formula, space group, case, method, remark, result, measured
polar orthorhombic HfO2, Pca21, +1% uniaxial strain along [100], PBEsol, without LO-TO splitting, top zone-centre optical mode 735 1/cm, "unstrained HfO2 (monoclinic, P21/c): highest zone-centre phonon = 774 cm⁻¹ (highest Raman-active mode, Raman spectroscopy)"
trigonal GeSiCSn, P3m1, -2% biaxial strain in the (0001) plane, PBEsol, -, unit cell dimension a 3.631 Å; unit cell dimension c 6.213 Å; ρ 5.419 g cm⁻³; average nearest-neighbour interatomic distance 2.081 Å; shortest Sn nearest-neighbour distance 2.220 Å; maximum first-shell bond length around tin 2.220 Å, -
tetragonal Sn2CGe, P-4m2, -, PBE+D3(BJ), -, single-crystal elastic constant C33 112.7 GPa; single-crystal elastic constant C44 51.22 GPa; Poisson's ratio (Hill) 0.257; HV (empirical estimate) 6.079 GPa; polycrystalline longitudinal sound velocity 4.526 km s⁻¹; transverse wave speed cT in a polycrystalline solid 2.590 km s⁻¹, -
tetragonal K3ZnH5, I4/mcm, -0.75% biaxial strain in the (001) plane, HSE06@PBE, -, computed electronic band gap 4.8 eV, -
tetragonal InAl2, I4/mmm, -, LDA, -, volume 19 Å^3/atom, -
orthorhombic MnFe2CoB2, Cmm2, -, PBE, -, "near-Fermi-level density of states (DOS, window half-width ≈ 0.4 eV) 0.877 states/eV per atom; spin polarization P close to the Fermi level -2.98 %; largest atomic spin magnetic moment 1.583 μB", -
GaI3, -, "2D sheet, on the lattice of InI3", PBE, -, VBM depth below vacuum 6.5 eV, -
orthorhombic Ga2AlAs3, Imm2, -1% biaxial strain in the (001) plane, PBE0@PBE, -, computed electronic band gap 2.4 eV, -
hexagonal ordered AlTe0.5Se0.5, P-6m2, +4.5% shear strain between [11-20] and [0001], r²SCAN+D4, -, computed electronic band gap 1.3 eV, -
monoclinic MnVAs2Br2, Pm, at 0.5 GPa, PBEsol, -, maximum first-shell bond length around arsenic 2.419 Å; ΔV/V0 -1.126 %, -
wurtzite AlN, P63mc, at 2.5 GPa, CHGNet 0.3.0+D3(BJ) (machine-learned potential), -, volume 10 Å^3/atom, AlN (P63mc) at ambient pressure: volume = 10.43 Å³/atom (diffraction)
tetragonal TiVFe2, P4/mmm, +3.6% uniaxial strain along [001], LDA, -, "near-Fermi-level density of states (DOS, window half-width ≈ 0.2 eV) 1.106 states/eV per atom; average Fermi velocity 2.169 10⁵ m/s; spin polarization P close to the Fermi level 26.00 %; largest atomic spin magnetic moment 0.307 μB", -
cubic AlSb, F-43m, -, GW (G₀W₀@PBE), -, computed minimum direct band gap 2.228 eV, "smallest direct gap = 2.3 eV (zincblende, 295 K, critical point E0, electroreflectance)"
hexagonal Ir2Ni2GeSi, P-6m2, -, PBEsol, -, "near-Fermi-level density of states (DOS, window half-width ≈ 0.2 eV) 0.513 states/eV per atom", -
wurtzite GaN, P63mc, -, PBEsol, -, static k value 10, static permittivity = 8.9 (wurtzite)
tetragonal Sr2HfSnO6, P4/mmm, at 6 GPa, HSE06@PBE, -, computed electronic band gap 5.8 eV, -
KGdIr2S6, P4/mmm, at 4 GPa, PBE, "doubtful: the run may have ended in a false, metastable or unconverged electronic or spin state", "near-Fermi-level density of states (DOS, window half-width ≈ 0.2 eV) 0.835 states/eV per atom; spin polarization P close to the Fermi level -3.57 %", -
tetragonal ZnGeSi2P4, I-4, -, PBE, -, "near-Fermi-level density of states (DOS, window half-width ≈ 0.2 eV) 0.247 states/eV per atom", -
monoclinic Ge9Si2C5, Pm, -, PBEsol, -, heat of formation 0.6 eV atom⁻¹, -
tetragonal Ca2CoMoO6, I4/m, -, PBE+U, -, unit cell dimension a 5.419 Å; unit cell dimension c 8.037 Å, -
cubic Ga4As, P-43m, -, PBE, -, "near-Fermi-level density of states (DOS, window half-width ≈ 0.2 eV) 0.381 states/eV per atom", -
Co2SiWO7, Cm, -, B3LYP, -, largest atomic spin magnetic moment 2.689 μB, -
orthorhombic InAgO, Cmme, -, r²SCAN, "doubtful: the average over energy may be far from the value at the Fermi level itself, and can even change the other way", "near-Fermi-level density of states (DOS, window half-width ≈ 0.4 eV) 0.117 states/eV per atom", -
Ga2PSb, R3m, on the lattice of In2PSb, revPBE+D3(BJ), -, "near-Fermi-level density of states (DOS, window half-width ≈ 0.2 eV) 0.083 states/eV per atom", -
SbNbTe5, Pm, -, PET-OMat-S (machine-learned potential), without LO-TO splitting, top zone-centre optical mode 280 1/cm, -
trigonal Ga2InB3N6, P3m1, -, r²SCAN+D4, -, "near-Fermi-level density of states (DOS, window half-width ≈ 0.4 eV) 0.208 states/eV per atom", -
413 MAX phase Ti4AlN3, -, -, MACE-MPA-0 (machine-learned potential), -, volume 11 Å^3/atom, volume = 11.33 Å³/atom (diffraction)
tetragonal CoPtSi4, P4/mmm, -, LDA, -, "near-Fermi-level density of states (DOS, window half-width ≈ 0.2 eV) 0.203 states/eV per atom", -
tetragonal HfVO4, I-4m2, -, PBE, -, heat of formation -2.9 eV atom⁻¹, -
trigonal LaScO3, P-3m1, -, PBEsol, -, ρ 5.730 g cm⁻³; average nearest-neighbour interatomic distance 2.215 Å; unit cell dimension a 3.680 Å; unit cell dimension c 11.46 Å; average of the 4 shortest interatomic distances from the Sc site 2.135 Å, "LaScO3 (perovskite, Pnma): density = 5.786 g/cm³ (from unit-cell volume)"
trigonal InAl5As6, P3m1, +3.6% shear strain between [1-100] and [11-20], CHGNet 0.3.0 (machine-learned potential), -, elastic strain energy 0.882 meV/atom; shear stress 0.235 GPa, -
hexagonal SnO2, P6222, -, HSE06, -, computed electronic band gap 3.4 eV, SnO2 (P42/mnm): band gap = 3.5 eV (approximate)